DFT results

| Crystal | Symmetry | System | experiment | Method | Remark | Result |
|---|---|---|---|---|---|---|
| Hf2Zr3Ge3 | P63/mcm | - | - | r2SCAN meta-GGA | - | net magnetic moment 0.00 μB/atom |
| Sc5Sn3 | P63/mcm | - | - | DFT (PBE) | - | density 5.11 g/cm³; energy above competing phases -100 meV/atom; cohesive energy 4.45 eV/atom; states at Fermi level 0.69 per eV per atom |
| K3CoO4 | C2/m | - | - | r²SCAN+U | - | net magnetic moment 0.00 μB/atom |
| Mn3Cr2O8 | C2/m | - | - | r2SCAN meta-GGA | - | largest atomic moment 3.62 μB; magnetisation 0.04 T; size of the spin polarisation at Fermi level 24 %; lead of parallel spins over the best other order -36 meV per magnetic atom |
| Ba6(S3)(SH)2SF6 | P1 | - | - | r²SCAN+rVV10 | - | formation energy -2.67 eV/atom |
| K2LiScF6 | R-3m | - | - | HSE06 hybrid DFT | - | calculated band gap 9.30 eV |
| GdTiSbO6 | P312 | - | - | r2SCAN meta-GGA | - | density 6.10 g/cm³; energy above competing phases 15 meV/atom; cohesive energy 5.95 eV/atom |
| Cs2O2 | Cmce | - | Cs2O2 (Immm): density 4.74 g/cm³ (powder, X-ray density) | r2SCAN meta-GGA | - | density 4.71 g/cm³; energy above competing phases 12 meV/atom; cohesive energy 2.89 eV/atom |
| SrZn2 | I41/amd | - | SrZn2 (Imma): volume 24.28 Å³/atom (diffraction) | r2SCAN meta-GGA | - | volume 25.3 Å³/atom |
| K2NiF4-type Pr2NiO4 | - | - | - | r²SCAN+U | 4f levels left out | calculated band gap 1.50 eV |
| BaPtO3 | C2/m | - | - | r2SCAN meta-GGA | - | density 8.20 g/cm³; energy above competing phases 24 meV/atom; cohesive energy 4.94 eV/atom |
| SrHgPb | P63mc | - | - | DFT (PBE) | - | formation energy -0.48 eV/atom |
| LiBe2BO4 | Pc | - | - | DFT (PBE) | - | calculated least direct gap 7.15 eV |
| HgTi4TaF4 | R3m | compare: mixture | - | DFT-LDA | - | volume in LDA 14.38 Å³ per atom; formation energy in LDA -1.900 eV per atom |
| VReCl6 | P-31m | - | - | r²SCAN+U+rVV10 | - | volume 23.9 Å³/atom |
| AlN | P42/mnm | - | AlN (2H, P63mc): band gap 6.2 eV (300 K) | r2SCAN meta-GGA | - | calculated band gap 4.48 eV |